First-principles data

monoclinic NaLaZn3CdP4 (space group Pm) | DFT (PBEsol) | formation energy -0.55 eV/atom
LiNiCdIn (space group F-43m), (110) surface, 6.8 Å film | DFT (PBEsol) (remark: doubtful: it includes the strain energy of another functional's geometry) | surface energy γ 1.02 J m-2
(001) NaCl-type RbH surface, slab thickness = 11.9 Å | DFT (PBEsol) | ionisation energy 3.46 eV
trigonal CoCl2 (space group P-3m1), two-dimensional crystal, 3-layer | revPBE | maximum local spin moment 2.465 μ_B
monoclinic ordered Ta0.5Nb1.5PN (space group Pm) | r2SCAN meta-GGA | average nearest-neighbor distance around N (CN = 6) 2.286 angstrom | average nearest-neighbor distance around P (CN = 6) 2.612 angstrom
monoclinic Ga2AsI (space group Cm), two-dimensional crystal, number of layers: 1 | DFT-LDA (remark: doubtful: it includes the strain energy of another functional's geometry) | formation energy -0.22 eV/atom
α-cristobalite-like CO2 | DFT-LDA (remark: doubtful: it includes the strain energy of another functional's geometry) | formation energy -1.24 eV/atom
ilmenite-type LiNbO3 (space group R-3), (10-11) surface, 4.3 Å film | HSE06@PBE | theoretical minimum direct band gap 5.161 eV; vs experimental value: bulk LiNbO3 (R3c): smallest direct gap = 4.12 eV (optical absorption)
(11-20) trigonal TiAlN2 surface (space group P3m1), slab thickness = 9.5 Å | r2SCAN meta-GGA | vacuum work function 3.05 eV
rock-salt MgO | PBE+D3(BJ) | mean atomic volume 9.6 A^3/atom; vs experimental value: volume = 9.34 Å³/atom (296 K, diffraction)
Sn2CGe (space group P63mc), (10-10) surface, 10.1 Å film | PET-OMat-S (machine-learned potential) | surface energy γ 0.46 J m-2
rhombohedral ordered ScGa0.5Al0.5O3 (space group R3), Zr_Sc (site 2 of 2), on 1 of 8 sublattice sites | DFT (PBE) (remark: doubtful) | M_tot per cell 0.481 μ_B | maximum local spin moment 0.095 μ_B
RuNiSi2 (space group P4/mmm), (110) surface, 4.1 Å film | PET-OMat-S (machine-learned potential) | surface energy γ 1.08 J m-2
CuPt-ordered InGaP2 (space group R3m), (11-20) surface, 4.0 Å film | r2SCAN meta-GGA | ionisation energy 5.75 eV
(0001) α-quartz SiO2 surface (space group P3121), slab thickness = 5.5 Å | DFT (PBEsol) | electron affinity 4.78 eV; vs experimental value: SiO2 (amorphous): electron affinity = 0.9 eV (298 K)
V2AlC MAX phase (space group P63/mmc), neutral Al vacancy, 32-atom cell, from the pure elements | r2SCAN meta-GGA | energy of formation 3.16 eV
hexagonal TiMoN2 (space group P-6m2), C_N, biaxial ε∥ = +0.8% on (0001), 25% C | LAK | density of states within about 0.4 eV of the Fermi energy 0.423 states/eV per atom
GaSe, Si_Ga in a sheet, on 1 of 18 sublattice sites | DFT (PBEsol) | cell length a 3.775 angstrom | thickness between the outermost atoms 4.842 angstrom | average distance from the dopant site to its 4 nearest neighbors 2.378 angstrom | relative change in area per atom 0.908 %
GeSiO4 (space group P21), (001) surface, 14.1 Å film | vdW-DF-C09 | electron affinity 5.05 eV
TiMoAl4 (space group C2/m), (001) surface, 6.0 Å film | r2SCAN meta-GGA | surface energy γ 1.81 J m-2
(10-10) wurtzite HgS surface (space group P63mc), slab thickness = 14.7 Å | DFT (PBE) | surface energy γ 0.15 J m-2
InAl2N3 (space group P3m1) | r2SCAN meta-GGA | formation energy -0.99 eV/atom
trigonal Mg2CdZn3O6 (space group P3m1), N_O (site 3 of 6), on 1 of 18 sublattice sites | r2SCANh | theoretical HOMO-LUMO energy gap ΔEHL 1.005 eV | M_tot per cell 1 μ_B | maximum local spin moment 0.567 μ_B
(110) cubic BAs surface, slab thickness = 15.3 Å | DFT (PBE) | electron affinity 4.78 eV
(11-20) rhombohedral AgGaNBr surface (space group R3m), slab thickness = 10.0 Å | PBE0+D3(BJ)-ATM | ionisation energy 7.32 eV
(0001) A7 Sb surface, slab thickness = 11.0 Å | PET-OMat-S (machine-learned potential) | surface energy γ 0.19 J m-2
orthorhombic Rb2SnBr3Cl3 (space group Fmm2), Cl_i×, supercell size: 36 atoms | r2SCAN meta-GGA | largest host-atom relaxation distance 0.494 angstrom
rock-salt SrTe (space group Fm-3m), (110) surface, 9.4 Å film | HSEsol | electron affinity 2.38 eV; vs experimental value: SrTe (Fm-3m): electron affinity = 2.4 eV (temperature dependence of conductivity and thermionic emission)
cubic PbGe (space group F-43m), P_Ge, on 1 of 16 sublattice sites | DFT (PBE) | density of states within about 0.4 eV of the Fermi energy 0.187 states/eV per atom
CdTiBr3Cl3, two-dimensional crystal | HSE03 | theoretical VBM–CBM gap 2.63 eV
trigonal SnSi5C6 (space group P3m1), Al_Si (site 5 of 5), on 1 of 15 sublattice sites | RPBE (remark: doubtful: it includes the strain energy of another functional's geometry) | substitution energy E_sub 0.76 eV
monoclinic Pt2Pd3 (space group C2/m) | EAM (force field) | Voigt–Reuss–Hill shear modulus 62.58 GPa | polycrystalline Young's modulus (Hill) 173.5 GPa